First-principles data

Ga2AlP2As [P3m1, #156] by DFT (LDA) -> calculated electronic band gap 1.07 eV
AlBN2 [P-4m2, #115], biaxially strained by -1% in the (100) plane by GW (G₀W₀@PBE) -> calculated electronic band gap 4.38 eV
ordered In0.25Ga0.75N [P6_3mc, #186], +3.38% shear, axes [1-100] and [0001] by PBE0@PBE -> calculated electronic band gap 2.88 eV; vs measured: In0.25Ga0.75N (alloy, P63mc): band gap = 2.55 eV (film, 105 nm, 295 K, optical transmission)
CdZnAsCl [R3m, #160], under an applied pressure of 1 GPa by RPBE -> calculated electronic band gap 0.00 eV
thallium antimony telluride [R-3m, #166] by PBE0@PBE -> calculated electronic band gap 0.81 eV
GaAlAs2 [P3m1], +2% biaxial strain in the (0001) plane, other dimensions held by AM05 -> calculated electronic band gap 0.49 eV
PHF2 [P2_12_12_1, #19], biaxially strained by -1% in the (001) plane by PBE0@PBE -> calculated electronic band gap 4.84 eV
Fe-Co-Ni compound Fe2CoNi2 [I4mm, #107] by DFT-PBE -> calculated electronic band gap 0.00 eV
BiAsSeTe2, sheet by DFT (r2SCAN) -> calculated electronic band gap 0.74 eV
ilmenite-type manganese metastannate [R-3, #148] by DFT-PBEsol (remark: doubtful: the gap is so narrow that the bands may be crossed or inverted) -> calculated electronic band gap 0.07 eV
lithium arsenide [P6/mmm, #191] by GW (G₀W₀@PBE) -> calculated electronic band gap 1.85 eV
HgGaTe2 [P-6m2] by r²SCAN+D3(BJ) -> calculated electronic band gap 0.00 eV